Computed values

LaYO3 (lanthanum yttrium oxide) [P3m1, no. 156], +2% biaxial strain in the (0001) plane | GGA-PBEsol | a 3.855 Å | lattice parameter c 5.770 Å
WRuP2 (tungsten ruthenium phosphide) [Pmn21, no. 31] | GGA-PBEsol | a 3.037 Å | cell length b 5.799 Å | lattice parameter c 6.219 Å
RbBH4, (001)-oriented film, with a thickness of about 10 Å, orientation given in the ordered crystal's own axes | GGA-PBE | a 4.974 Å | thickness d from the bottommost to the topmost atom 8.467 Å
η-Ta2N3 | GGA-PBEsol | a 8.170 Å | cell length b 2.976 Å | lattice parameter c 8.095 Å | mass density 13.63 g cm⁻³ | average nearest-neighbour interatomic distance 2.118 Å | minimum atomic pair distance r_min 2.085 Å; vs observed: a = 8.18, b = 2.968, c = 8.147 Å (powder X-ray diffraction, on the paper's own axes)
CuAu-type CuInSe2, Zn_In center, 1 of 8 replaced | r²SCAN | a 4.093 Å | lattice parameter c 5.765 Å | average distance from the impurity site to the 4 nearest atoms 2.468 Å | relative change in volume per atom -1.783 %
MnInAl [Fmmm], Ge substituting for Al, 12.5% Ge | GGA-PBEsol | a 5.502 Å | cell length b 8.390 Å | lattice parameter c 9.164 Å | average distance from the impurity site to the 10 nearest atoms 2.808 Å | relative change in volume per atom -0.605 %
ZrCl4 [P-1], S substituting for Cl (2-fold site), 1 in 24 | PBE+D3(BJ) | a 6.218 Å | cell length b 6.344 Å | lattice parameter c 7.362 Å | average distance from the impurity site to the 2 nearest atoms 2.604 Å | relative change in volume per atom -0.355 %
Ti2C (titanium carbide) [I41/amd, no. 141], O_C center, 1 of 8 replaced | GGA-PBEsol | a 6.018 Å | lattice parameter c 8.533 Å | average distance from the impurity site to the 6 nearest atoms 2.085 Å | relative change in volume per atom -1.008 %
SrBr2 [Pnma] | GGA-PBE | a 11.52 Å | cell length b 4.803 Å | lattice parameter c 7.868 Å; vs observed: a = 11.42, b = 4.3, c = 9.2 Å (diffraction, on the paper's own axes)
Ga2AlPAs2 [P3m1, no. 156] | GGA-PBEsol | a 3.957 Å | lattice parameter c 9.688 Å
Sr2FePtO6 [P4/mmm] | GGA-PBE | a 3.976 Å | lattice parameter c 7.836 Å | mass density 7.000 g cm⁻³ | average nearest-neighbour interatomic distance 2.110 Å | avg. distance from Pt to its 6 NNs 1.998 Å
Bi13O20 (bismuth oxide) [I23, no. 197], Te_Bi center (4-fold site), 1 of 13 replaced | GGA-PBE | a 10.52 Å | average distance from the impurity site to the 4 nearest atoms 1.998 Å | relative change in volume per atom 1.475 %
wurtzite CdS [P63mc], Br substituting for S, 1 in 18 | GGA-PBE | a 4.232 Å | lattice parameter c 6.913 Å | average distance from the impurity site to the 4 nearest atoms 2.913 Å | relative change in volume per atom 2.433 %
ordered In0.5Al0.5Sb [P3m1, no. 156], Zn_In center, 25% Zn-doped | r²SCAN | a 4.415 Å | lattice parameter c 7.400 Å | average distance from the impurity site to the 4 nearest atoms 2.641 Å | relative change in volume per atom -3.250 %
CsRbPdCl6 [F-43m] | r²SCAN | a 10.12 Å | mass density 3.442 g cm⁻³ | average nearest-neighbour interatomic distance 2.612 Å | mean shortest distance from Cl to any other atom 2.334 Å
4H-ZnS, P_S center (site 2 of 2), 1 of 16 replaced | DFT-LDA | a 3.728 Å | lattice parameter c 12.33 Å | average distance from the impurity site to the 4 nearest atoms 2.274 Å | relative change in volume per atom -0.091 %
In3AsSb2 [I-4m2, no. 119] | r²SCAN | a 4.539 Å | lattice parameter c 19.18 Å | mass density 5.570 g cm⁻³ | average nearest-neighbour interatomic distance 2.757 Å | minimum atomic pair distance r_min 2.696 Å
Ga4Se3S [P3m1], Hg substituting for Ga (site 6 of 8), 1 in 24 | PBE+D3(BJ) | a 3.763 Å | lattice parameter c 31.24 Å | average distance from the impurity site to the 4 nearest atoms 2.582 Å | relative change in volume per atom 0.101 %
hexagonal GeSb4Te7 [P-3m1], Pb substituting for Sb (site 2 of 2), 1 in 12 | rev-vdW-DF2 | a 4.295 Å | average distance from the impurity site to the 6 nearest atoms 3.209 Å | relative change in volume per atom 0.109 %
Si3CSn2 [Imm2, no. 44] | GGA-PBEsol | a 3.725 Å | cell length b 11.79 Å | lattice parameter c 5.494 Å | mass density 4.593 g cm⁻³ | average nearest-neighbour interatomic distance 2.205 Å | minimum atomic pair distance r_min 2.065 Å
LaB6 (lanthanum boride) [Pm-3m, no. 221] | GGA-PBE | a 4.154 Å | mass density 4.719 g cm⁻³ | average nearest-neighbour interatomic distance 1.858 Å | minimum atomic pair distance r_min 1.659 Å; vs observed: a = 4.155 Å (294 K), density = 4.72 g/cm³ (cubic, CsCl type)
B2 MnRh | GGA-PBEsol | a 2.988 Å | mass density 9.829 g cm⁻³ | average nearest-neighbour interatomic distance 2.587 Å | avg. distance from Mn to its 8 NNs 2.587 Å; vs observed: a = 3.051 Å (diffraction)
wurtzite InAs | GGA-PBEsol | a 4.295 Å | lattice parameter c 7.058 Å | mass density 5.587 g cm⁻³ | average nearest-neighbour interatomic distance 2.634 Å | minimum atomic pair distance r_min 2.634 Å; vs observed: a = 4.274 Å (wurtzite); InAs (F-43m): density = 5.66 g/cm³ (given as specific gravity)
TiTaGe2Si2 [F222, no. 22] | GGA-PBEsol | a 4.883 Å | cell length b 8.420 Å | lattice parameter c 8.687 Å | mass density 8.002 g cm⁻³ | average nearest-neighbour interatomic distance 2.574 Å | minimum atomic pair distance r_min 2.559 Å
intermetallic Fe2Ni3 [R-3m, no. 166] | GGA-PBEsol | a 2.468 Å | lattice parameter c 30.38 Å | mass density 8.944 g cm⁻³ | average nearest-neighbour interatomic distance 2.463 Å | minimum atomic pair distance r_min 2.462 Å
CdZn2S3 [P3m1] | GGA-PBE | a 3.948 Å | lattice parameter c 19.57 Å
Hf6C5 (hafnium carbide) [C2/m, no. 12] | GGA-PBE | a 5.700 Å | cell length b 9.851 Å | lattice parameter c 5.701 Å | mass density 12.45 g cm⁻³ | average nearest-neighbour interatomic distance 2.247 Å | ∠(a, c) of the conventional cell 109.5 deg
RuNbO4 (ruthenium niobium oxide) [Cmmm, no. 65] | GGA-PBEsol | a 6.493 Å | cell length b 6.594 Å | lattice parameter c 3.092 Å | mass density 6.471 g cm⁻³ | average nearest-neighbour interatomic distance 1.996 Å | avg. distance from Nb to its 6 NNs 2.007 Å
Sr2CuO2I2 [I4/mmm] | PBE+D3(BJ) | a 4.036 Å | lattice parameter c 19.54 Å | mass density 5.475 g cm⁻³ | average nearest-neighbour interatomic distance 2.563 Å | avg. interlayer spacing 9.768 Å; vs observed: a = 4.03 Å (K2NiF4 type)
PtSSe [P-3m1, no. 164] | PBE+D3(BJ) | a 3.672 Å | lattice parameter c 9.521 Å
ZrTiNbN3 (zirconium titanium niobium nitride) [Imm2, no. 44] | GGA-PBEsol | a 3.094 Å | cell length b 4.389 Å | lattice parameter c 9.327 Å | mass density 7.186 g cm⁻³ | average nearest-neighbour interatomic distance 2.156 Å | minimum atomic pair distance r_min 2.111 Å
TiMoSSe3 [P3m1] | PBE+D3(BJ) | a 3.316 Å | lattice parameter c 12.38 Å